Calculated properties

With GFN1-xTB (tight binding), we obtain for Si₄Ge₃Sn (#6) ((100) plane strained biaxially by +0.75%) an E(ε) − E(0) of 1.272 meV atom⁻¹ and an average in-plane normal stress (+ tensile, − compressive) of 1.147 GPa.

With r²SCAN, we obtain for LaPd2In (P63/mmc) (at 4 GPa) (remark: doubtful: the average over energy may be far from the value at the Fermi level itself, and can even change the other way) a D(E) averaged from about 0.2 eV below to about 0.2 eV above EF of 0.498 states/eV per atom.

Calculations on HfTa2MoC4 (R3m) with PBEsol yield a formation energy of -0.60 eV per atom.

Calculations on Mg₂Pb (magnesium plumbide) (#225) (+2% [110] uniaxial strain, lateral dimensions fixed) with PBEsol yield a nearest-neighbor distance averaged over all atoms of 2.965 Å, a shortest Mg nearest-neighbour distance of 2.965 Å and a first-shell Mg bond distance (max.) of 2.989 Å.

With EAM (force field), we obtain for the Fe-Pt-Ni compound Fe₂Pt₃Ni₃ (#115) ((001) plane strained biaxially by -1%) an atomic volume of 12.1 A^3/atom.

Calculations on Pd2CoNi (P-6m2) with SCAN yield a D(E) averaged from about 0.2 eV below to about 0.2 eV above EF of 0.869 states/eV per atom, an average band velocity magnitude at EF of 3.758 10⁵ m/s, a degree of spin polarisation around EF of -71.02 % and a largest local magnetic moment (spin contribution) of 2.155 μB.

With MS2, we obtain for cubic K2SiF6 (Fm-3m) (remark: doubtful) a harmonic mean of the directional hole effective masses of 5.588 m0.

Calculations on the barium osmium cadmium carbide Ba₂OsCdC₆ (#225) with PBEsol yield a computed bandgap energy of 0.00 eV.

With GW (G0W0 from LDA), we obtain for BN (boron nitride) (#216) (-3% strain applied along the [111] axis) a computed direct band gap of 10.80 eV. Experiment gives BN (hexagonal layered, P63/mmc) a smallest direct gap of 6.36 eV (film, 300 K, photocurrent excitation spectroscopy).

Calculations on B2 YMg (Pm-3m) with PBEsol yield an elastic stiffness coefficient c44 of 40.26 GPa and a Poisson's ratio (Hill) of 0.291. Measurements on YMg (Pm-3m) find a C44 of 39 GPa.

Calculations on wurtzite ZnS (P63mc) (+0.8% uniaxial strain along [11-20]) with Stillinger-Weber (force field) (remark: without LO-TO splitting) yield a highest Γ-point phonon frequency of 473 cm^-1. As measured, unstrained ZnS (F-43m) has a highest zone-centre phonon of 278 cm⁻¹ (at 16 K, by Raman scattering).

Calculations on Na2BiNbO6 (R3) with PBEsol yield a me* of 0.51 m0.